{"compound": "wurtzite CdTe", "space_group": "No. 186", "method": "PBE+D3(BJ)", "calculated electronic band gap [eV]": 0.6, "expt.": "CdTe (P63mc): band gap = 1.47 eV (film, UV-Vis absorption)"}
{"compound": "monoclinic RbGeCl3", "space_group": "No. 11", "method": "DFT-PBEsol", "calculated electronic band gap [eV]": 3.5, "expt.": "optical gap = 3.9 eV (powder, UV-visible absorption edge)"}
{"compound": "rhombohedral SnGeSSe", "space_group": "No. 160", "method": "HSE06@PBE", "calculated electronic band gap [eV]": 0.3}
{"compound": "monoclinic W2P3N", "space_group": "No. 8", "method": "DFT-PBEsol", "calculated electronic band gap [eV]": 0.0}
{"compound": "vacancy-ordered double perovskite Cs2SnI6", "method": "DFT-PBE", "calculated electronic band gap [eV]": 0.3}
{"compound": "zinc-blende CuCl(110) surface", "space_group": "No. 216", "system": "9.4 Å film", "method": "hybrid DFT (HSE06)", "calculated electronic band gap [eV]": 2.7, "expt.": "bulk CuCl (F-43m): band gap = 3.4 eV"}
{"compound": "monoclinic HfZrS4", "space_group": "No. 10", "system": "2D sheet, 2 layers", "method": "hybrid DFT (HSE06)", "calculated electronic band gap [eV]": 1.8}
{"compound": "tetragonal HfSiSe(100) surface", "space_group": "No. 129", "system": "5.3 Å film", "method": "hybrid DFT (HSE06)", "calculated electronic band gap [eV]": 0.0}
{"compound": "orthorhombic GeSiO4", "space_group": "No. 20", "method": "HSE06@PBE", "calculated electronic band gap [eV]": 6.3}
{"compound": "epsilon-TaN(10-10) surface", "space_group": "No. 189", "system": "15.1 Å film", "method": "DFT (r2SCAN)", "calculated electronic band gap [eV]": 0.0, "expt.": "bulk TaN (ε, hexagonal, P-62m): band gap = 0 eV (a metal, no gap)"}
{"compound": "HfZrSe2Te2", "space_group": "Pm", "system": "sheet, 2 layers", "method": "DFT-PBE", "calculated electronic band gap [eV]": 0.0}
{"compound": "rhombohedral MgHgS2(11-20) surface", "space_group": "No. 160", "system": "8.1 Å film", "method": "HSE06@PBE", "calculated electronic band gap [eV]": 2.7}
{"compound": "tetragonal NbAs(110) surface", "space_group": "No. 109", "system": "4.8 Å film", "method": "hybrid DFT (HSE06)", "calculated electronic band gap [eV]": 0.0, "expt.": "bulk NbAs (I41md): band gap = 0 eV (metallic, no gap)"}
{"compound": "rhombohedral RuNi(10-10) surface", "space_group": "No. 166", "system": "4.5 Å film", "method": "DFT-PBE", "calculated electronic band gap [eV]": 0.0}
{"compound": "monoclinic P2Se3", "space_group": "No. 14", "system": "2D sheet, 3 layers", "method": "PBE+D4", "calculated electronic band gap [eV]": 1.5}
{"compound": "monoclinic Ba4Si5Ge3", "space_group": "No. 5", "method": "DFT-PBE", "calculated electronic band gap [eV]": 0.0}
{"compound": "HfZrGe2O8", "space_group": "I-4m2", "method": "hybrid DFT (HSE06)", "calculated electronic band gap [eV]": 6.0}
{"compound": "hexagonal WS2", "space_group": "No. 194", "method": "hybrid DFT (HSE06)", "calculated electronic band gap [eV]": 1.4, "expt.": "band gap = 1.3 eV (2H, indirect)"}
{"compound": "orthorhombic Ga2Al2P3N", "space_group": "No. 42", "method": "DFT-PBE", "calculated electronic band gap [eV]": 1.1}
{"compound": "orthorhombic Zr2Ti2VN5", "space_group": "No. 44", "method": "DFT-PBEsol", "calculated electronic band gap [eV]": 0.0}
{"compound": "orthorhombic ZrO2", "space_group": "No. 62", "method": "PBE0@PBE", "calculated electronic band gap [eV]": 6.9, "expt.": "ZrO2 (phase not stated): band gap = 5.8 eV (indirect)"}
{"compound": "monoclinic Pb2Si3Ge5", "space_group": "No. 8", "method": "DFT-PBE", "calculated electronic band gap [eV]": 0.0}
{"compound": "rhombohedral Ba2OS(11-20) surface", "space_group": "No. 166", "system": "4.1 Å film", "method": "HSEsol", "calculated electronic band gap [eV]": 3.1}
{"compound": "orthorhombic AlBN2", "space_group": "No. 38", "method": "GW (G₀W₀@PBE)", "calculated electronic band gap [eV]": 4.6}
{"compound": "hexagonal BN", "space_group": "No. 187", "system": "2D sheet, 4 layers", "method": "DFT (LDA)", "calculated electronic band gap [eV]": 4.2, "expt.": "BN (P-6m2): optical gap = 5.83 eV (film, 1 layer, UV-vis absorption)"}
{"compound": "rock-salt RbCl", "space_group": "Fm-3m", "system": "(001) surface, 16.3 Å film", "method": "PBE+D3", "calculated electronic band gap [eV]": 4.8, "expt.": "bulk RbCl (NaCl structure, Fm-3m): band gap = 8.5 eV"}
{"compound": "Hf4Se3S5", "space_group": "Cm", "method": "B3LYP", "calculated electronic band gap [eV]": 1.6}
{"compound": "rock-salt PbSe", "space_group": "No. 225", "method": "GLLB-SC", "calculated electronic band gap [eV]": 0.7, "expt.": "band gap = 0.27 eV (powder, diffuse reflectance)"}
{"compound": "WMoSe4", "space_group": "Pmma", "system": "sheet, 2 layers", "method": "DFT (LDA)", "calculated electronic band gap [eV]": 1.1, "expt.": "Mo0.5W0.5Se2 (monolayer, P63/mmc): optical gap = 1.65 eV (monolayer, 12 K, photoluminescence)"}
{"compound": "orthorhombic Sn2SSe(100) surface", "space_group": "No. 31", "system": "8.2 Å film", "method": "hybrid DFT (HSE06)", "calculated electronic band gap [eV]": 1.5}
{"compound": "CrMo3C2N2", "space_group": "P-6m2", "system": "(11-20) surface, 7.1 Å film", "method": "DFT (r2SCAN)", "remark": "doubtful", "calculated electronic band gap [eV]": 0.0}
{"compound": "trigonal Mg5ZnO6", "space_group": "No. 157", "method": "HSE03", "calculated electronic band gap [eV]": 4.4}